First-principles data

According to r2SCAN+rVV10, YPS (P21/m) has an E_form of -1.82 eV/atom.
At the r²SCAN level, LuLiOF₂ (Cmcm) shows a density of 6.97 g cm⁻³ and a cohesive energy per atom of 5.79 eV/atom.
According to r²SCAN, BiAcTe (Pnma) has a calculated minimum direct energy gap of 0.91 eV.
At the HSE level, Cu3SbS4 (P-43m) shows a calculated band gap of 1.65 eV. In the lab, Cu3SbS4 (famatinite, I-42m) shows a band gap of 0.74 eV (298 K).
At the HSE level, BaLa2O4 (Pnma) shows a calculated band gap of 4.57 eV.
According to r²SCAN, Li3MgZn2Sb3 (Imm2) has a maximum eigenvalue of the hole effective-mass tensor of 0.34 m0, a splitting between the top two valence bands at the VBM of 0.01 eV, a minimum energy separation to the next conduction band for states near the CBM of 0.09 eV, a closest approach in energy of the top valence band to the next lower band around the VBM of 0.00 eV and a highest conduction- or valence-band effective mass m* in any direction with the r2SCAN functional of 0.36 m0.
At the r2SCAN+rVV10 level, CsCl-type InTe shows a solar absorptance α_s (flat surface) of 42 %, a localised surface plasmon Q factor (−ε_1/ε_2) for 532 nm light of 0.00, a R(532 nm) of 29 % and a visible light transmittance of a film 10 nm thick of 45 %.
At the r²SCAN level, Zr₅Na₂Se₈ (C2/m) shows a magnetization M of 0.00 Bohr magnetons per atom.
At the HSE level, MgF₂ (Pa-3) (remark: without LO-TO splitting) shows an ω_max(Γ) of 459 cm⁻¹. As measured, MgF2 (P42/mnm) has a highest zone-centre phonon of 515 cm⁻¹ (polarized Raman scattering at room temperature).
At the r²SCAN level, 2H-MoTe₂ (P6₃/mmc) shows an electron effective mass of 0.53 m0.
At the GGA-PBEsol level, Ca2Al5Si (P4/mmm) shows an E_form of -0.16 eV/atom.
According to r²SCAN, Au₂ZnBr₄ (Ima2) has a density of 5.83 g cm⁻³, an energy above the convex hull of competing phases of 52 meV per atom and a cohesive energy per atom of 2.44 eV/atom.
At the r2SCAN+rVV10 level, Ti₂Na₂As₂H (I4/mmm) shows a density of 4.00 g cm⁻³, an energy above the convex hull of competing phases of -2 meV per atom, a cohesive energy per atom of 3.72 eV/atom and an electronic DOS g(E_F) of 0.28 per eV per atom.
At the HSE level, La₂CaGeCl₄ (R-3m) shows a calculated minimum direct energy gap of 1.29 eV.
At the r2SCAN+rVV10 level, LaOs2B2 (Fddd) shows an average volume per atom of 15.3 A^3/atom.
According to r²SCAN, YSbTe (P4/nmm) has an E_form of -1.29 eV/atom.